TeCrO6 (Pm)
functional: DFT (PBE)
remark: doubtful
harmonic mean of the directional hole effective masses: 6.991 m0

In2Al3NP4 (Cm), -2% isotropic strain within the (010) plane
functional: GFN1-xTB (tight binding)
atomic volume: 20.7 A^3/atom

Bi2TaPO8 (Cm)
functional: DFT (PBEsol)
calculated bandgap energy: 2.66 eV

α-cobalt metal (P63/mmc), 15 GPa
functional: DFT (PBEsol)
lowest zone-center optical phonon frequency (negative if imaginary): 179.8 cm⁻¹

bismuth chromite (R32), uniaxial strain ∥ [0001]: -1%
functional: PET-OMat-S (machine-learned potential)
lowest zone-center optical phonon frequency (negative if imaginary): 105.0 cm⁻¹

LiNd2AgBi4 (P-4m2)
functional: PET-OMat-S (machine-learned potential)
atomic volume: 27.9 A^3/atom

Mg2HfGeO6 (R3)
functional: DFT (r2SCAN)
remark: doubtful
harmonic mean of the directional hole effective masses: 4.999 m0

ordered AlP0.6As0.4 (R3m), +2% strain along the [0001] axis, no transverse cell relaxation
functional: HSEsol
calculated minimum direct energy gap: 2.828 eV

2H-tin(IV) sulfide (P-3m1), 1.5 GPa
functional: hybrid DFT (HSE06)
calculated minimum direct energy gap: 2.285 eV
experimental value: SnS2 (P-3m1) at ambient pressure: smallest direct gap = 2.88 eV (optical measurement)

TiSiN2O (Cc)
functional: DFT-LDA
lowest zone-center optical phonon frequency (negative if imaginary): 141.0 cm⁻¹

ordered InP0.5As0.25Sb0.25 (P-4m2), ε_biax = +1.5% in the (001) plane, all other strains zero
functional: hybrid DFT (HSE06)
calculated minimum direct energy gap: 0.290 eV

2H-CuGaO2 (P63/mmc), +2% biaxial strain in the (0001) plane
functional: PET-OMAD-S+D3(BJ) (machine-learned potential)
remark: without LO-TO splitting
ω_max(Γ): 755 cm⁻¹
experimental value: unstrained CuGaO2 (rhombohedral delafossite, R-3m): highest zone-centre phonon = 729 cm⁻¹ (Raman spectroscopy)

ordered In0.5Ga0.5P0.5Sb0.5 (Pmm2)
functional: MACE-MPA-0 (machine-learned potential)
Voigt–Reuss–Hill shear modulus: 23.79 GPa
E_Hill: 62.05 GPa
Poisson's ratio (Voigt–Reuss–Hill average): 0.304
theoretical Vickers hardness (Hv, empirical model): 3.592 GPa
speed of sound (longitudinal, polycrystalline): 4.111 km s⁻¹
transverse wave speed cT in a polycrystalline solid: 2.181 km s⁻¹

Tl2Li2SnS4 (Ibam)
functional: MACE-MPA-0 (machine-learned potential)
atomic volume: 25.3 A^3/atom

tin(II) sulfide (P63/mmc)
functional: r2SCAN+rVV10
D(E) averaged from about 0.2 eV below to about 0.2 eV above EF: 0.158 states/eV per atom
average Fermi velocity: 5.892 10⁵ m/s
Voigt–Reuss–Hill shear modulus: 22.74 GPa
E_Hill: 59.64 GPa
energy relative to the Pnma phase: 173.0 meV atom⁻¹
Poisson's ratio (Voigt–Reuss–Hill average): 0.311
experimental value: SnS (Pnma): shear modulus = 14.5 GPa (ultrasonic pulse echo), Young's modulus = 39.6 GPa (ultrasonic pulse echo), Poisson's ratio = 0.37 (ultrasonic pulse echo)

ordered Hg0.375Zn0.625S (Pm)
functional: Stillinger-Weber (force field)
atomic volume: 21.7 A^3/atom

NaLiSi2 (Imm2), at 1.5 GPa
functional: SCAN
calculated bandgap energy: 0.00 eV

YSc2In2N5 (R3m), +2.4% isotropic strain within the (0001) plane
functional: DFT-LDA
harmonic mean of the directional hole effective masses: 0.611 m0
mean biaxial stress (tension positive): 9.660 GPa

β-LAH, uniaxial strain ∥ [001]: +2%
functional: HSE06@PBE
calculated minimum direct energy gap: 4.879 eV

α-quartz germanium oxide
functional: DFT (PBEsol)
mass per unit volume: 4.252 g/cm³
nearest-neighbor distance averaged over all atoms: 1.752 Å
a-axis lattice constant: 4.987 Å
length of lattice vector c: 5.691 Å
⟨dNN⟩ (Ge site, 4-fold coordination): 1.755 Å
experimental value: density = 4.23 g/cm³ (trigonal, C8 type), a = 4.982, c = 5.659 Å (hexagonal)

LiC (Immm), -0.75% isotropic strain within the (100) plane
functional: GW (G0W0 from PBEsol)
calculated minimum direct energy gap: 5.559 eV

Li3Ag3Sn2 (R3m), +1% uniaxial strain along [1-100], other dimensions held
functional: DFT (r2SCAN)
nearest-neighbor distance averaged over all atoms: 2.824 Å
min. Sn–1NN distance: 2.804 Å
longest Sn–neighbour distance in the first coordination sphere: 3.313 Å

InGaAlP3 (P3m1), -1% isotropic strain within the (0001) plane
functional: TASK
harmonic mean of the directional hole effective masses: 0.309 m0

LiZn2 (P6/mmm)
functional: DFT (PBE)
D(E) averaged from about 0.2 eV below to about 0.2 eV above EF: 0.273 states/eV per atom
average Fermi velocity: 10.10 10⁵ m/s

InGeSbTe4 (I-4m2), 8 GPa
functional: DFT (PBEsol)
D(E) averaged from about 0.2 eV below to about 0.2 eV above EF: 0.341 states/eV per atom

Bi2Te2Se (R-3m), -2% biaxial strain in the (0001) plane
functional: PET-OMat-S+D3(BJ) (machine-learned potential)
E_strain: 3.970 meV atom⁻¹
mean biaxial stress (tension positive): -0.993 GPa

CsLaZr2O6 (Amm2), uniaxial strain ∥ [010]: -3%
functional: DFT (r2SCAN)
conduction-band effective mass: 0.67 m0

caesium fluoride (P63/mmc)
functional: DFT (r2SCAN)
K0: 20 GPa
experimental value: CsF (rock-salt, Fm-3m): bulk modulus = 23.5 GPa

V4P (Pm-3m)
functional: DFT-LDA
remark: doubtful
D(E) averaged from about 0.2 eV below to about 0.2 eV above EF: 1.637 states/eV per atom

tantalum(V) oxide (Pmmn), +0.75% isotropic strain within the (001) plane
functional: DFT (PBEsol)
calculated minimum direct energy gap: 2.737 eV
experimental value: unstrained Ta2O5 (Amm2): band gap = 4.0 eV (powder, diffuse reflectance)

PdPtSbBi (P3m1)
functional: MACE-MPA-0 (machine-learned potential)
atomic volume: 22.4 A^3/atom

ordered CuGa0.5Al0.5O2 (P-3m1), +1.2% isotropic strain within the (0001) plane
functional: SevenNet-l3i5 (machine-learned potential)
atomic volume: 11.0 A^3/atom